First-principles data

Q: What does DFT-LDA give for L10 NiPt (space group P4/mmm)?
A: The average DOS within approximately ±0.2 eV of the Fermi level is 1.859 states/eV per atom, the Fermi velocity averaged over the Fermi surface is 2.898 10⁵ m/s, the highest spin moment of any atom is 0.000 μ_B and the spin polarisation near the Fermi level is -22.88 %.
In experiments on Ni0.5Pt0.5 (alloy, Fm-3m), the ordered moment is 0.28 μB (for Ni, magnetic diffuse neutron scattering).

Task: estimate the vdW-DF-cx result for Cd6S5Se (space group P31m) (remark: doubtful: it includes the strain energy of another functional's geometry).
Answer: heat of formation -0.7 eV/atom

Task: estimate the r2SCAN+D3(BJ) result for C9H9NO2 (space group P-1, triclinic) (+1.2% biaxial strain in the (001) plane).
Answer: energy relative to the unstrained structure 0.179 meV atom⁻¹ and average of the two in-plane principal stresses (tension taken as positive) 0.298 GPa

Q: What does LAK give for Na3CrO4 (space group I-42m, tetragonal)?
A: The calculated band gap Eg is 0.3 eV.

Q: What does PBEsol+SOC give for MgLa2MnO6 (space group R-3, rhombohedral)?
A: The highest spin moment of any atom is 2.642 μ_B and the highest atom-resolved orbital moment mL in absolute value is 0.020 μ_B.

Task: estimate the r²SCAN result for Sr2AuZn (space group P21/m, monoclinic) (-0.75% biaxial strain in the (001) plane).
Answer: maximum first-shell Zn–neighbour separation r_max 2.664 Å and relative change in the (001) interplanar spacing 0.892 %

Task: estimate the PET-MAD-S 1.6 (machine-learned potential) result for Na2SnTe3 (space group Cmc21) (remark: without LO-TO splitting).
Answer: highest optical phonon frequency at Γ 202 cm-1

Q: What does MACE-MPA-0 (machine-learned potential) give for TiGa3 (space group Pm-3m, cubic) (on the lattice of TiAl3)?
A: The polycrystalline longitudinal sound velocity is 5.142 km s⁻¹, the transverse elastic wave velocity in the polycrystal is 2.718 km s⁻¹ and the elastic Debye temperature θD is 362.6 K.

Q: What does RPA@r2SCAN give for YZnGa (space group P-6m2, hexagonal) (remark: doubtful: it includes the strain energy of another functional's geometry)?
A: The total energy with respect to the P63/mmc structure is 14.85 meV atom⁻¹.

Q: What does r²SCAN give for LiCdSeH (space group R-3m, rhombohedral) (on the lattice of LiZnSeH)?
A: The calculated minimum direct band gap is 2.919 eV.

Task: estimate the GGA-PBEsol result for Ca4SbS2Cl (space group I4/mmm, tetragonal).
Answer: heat of formation -1.8 eV/atom

Task: estimate the HISS result for TaAs (space group Fm-3m, cubic).
Answer: average DOS within approximately ±0.2 eV of the Fermi level 0.630 states/eV per atom and Fermi velocity averaged over the Fermi surface 7.633 10⁵ m/s